a parallel bilayer of InSe in AbbA BccB stacking, at -4% biaxial strain, sites lettered from the bottom, anions in capitals by HSE06-D3(BJ) on r2SCAN+rVV10 geometries (remark: not checked against measurements) → Δφ (electrostatic potential in vacuum, above minus below) -8.2 mV
antipolar orthorhombic ZrO$_2$ (space group Pbca) in which yttrium substitutes for 12.5% of the cations and fluorine for 6.25% of the anions, stress-free, one quasi-random Zr28Y4O60F4 cell by DFT-r2SCAN (remark: not checked against measurements) → minimum pseudocubic lattice parameter 5.097 angstrom, intermediate pseudocubic lattice parameter 5.152 angstrom, longest cell edge in the pseudocubic setting 5.294 angstrom
gas-phase ion-pair formation e⁻ + SbH2(NMe2) → SbH2⁻ + NMe2⁺ + e⁻ by ωB97M-V//ωB97X-D3(BJ) (remark: not checked against measurements; a ground state's spin is unsure; the ion is taken intact, though it has a lower isomer) → minimum energy thermochemically required for the reaction at 0 K 9.51 eV
amorphous In-Ga oxide (In:Ga = 1:1), O atom (bonded to 4 In; 3.67 Å from the defect) at interstitial H (charge +1; as a hydroxyl; nearest metals In at 2.7 Å, In at 2.7 Å, In at 2.9 Å, Ga at 2.9 Å and In at 3.0 Å) by DFT-r2SCAN (remark: not checked against measurements; a learned potential made the glass; without the cell's charged background, about 0.2 eV higher per unit of positive charge; with the core hole its sign may differ) → initial-state O 1s core-level shift (CLS) from the mean O binding energy in the defect-free film 0.10 eV, O 1s binding energy shift in the initial-state approximation, relative to the same atom without the defect -0.01 eV
the reaction Ir(EtCp)(cod)* → Ir(cyclo[C(CHCH3)CHCHCHCH])(cod)* + H* on Ir(111) precovered with 5.0 O per nm², 1.61 nm² cell, cod: 1,5-cyclooctadiene by harmonic transition-state theory on r2SCAN+rVV10//rev-vdW-DF2 (remark: the same calculation in rev-vdW-DF2 missed its lab check on clean surfaces' barriers; may be too fast, as any rise to the separated fragments isn't counted) → log₁₀ of the forward rate constant k$_f$ (s⁻¹) at 200 °C 5.6, log₁₀ of the forward rate constant k$_f$ (s⁻¹) at 300 °C 6.9, log₁₀ of the forward rate constant k$_f$ (s⁻¹) at 400 °C 7.8
B19 MoPt by DFT-r2SCAN → unit cell dimension a 4.4761 angstrom, b 2.7304 angstrom, lattice constant c 4.9521 angstrom [expt.: a = 4.475, b = 2.729, c = 4.914 Å (on the paper's own axes)]
amorphous indium gallium zinc oxide with In:Ga:Zn = 3:1:1 by DFT-r2SCAN (remark: a learned potential made the glass) → average CN of O 3.59
Cu(iPr-amd) adsorbed on Al-terminated θ-CuAl2(001), iPr-amd: N,N'-diisopropylacetamidinate by rev-vdW-DF2 → nearest-neighbour distance from adsorbate Cu to surface Cu 2.33 angstrom, smallest bond length between Cu of the adsorbate and Al of the surface 2.52 angstrom, smallest bond length between N of the adsorbate and Al of the surface 1.97 angstrom, maximum C–C bond distance in the adsorbate 1.53 angstrom, adsorbate Cu–N bond length 1.91 angstrom, longest C-N bond length in the adsorbate 1.48 angstrom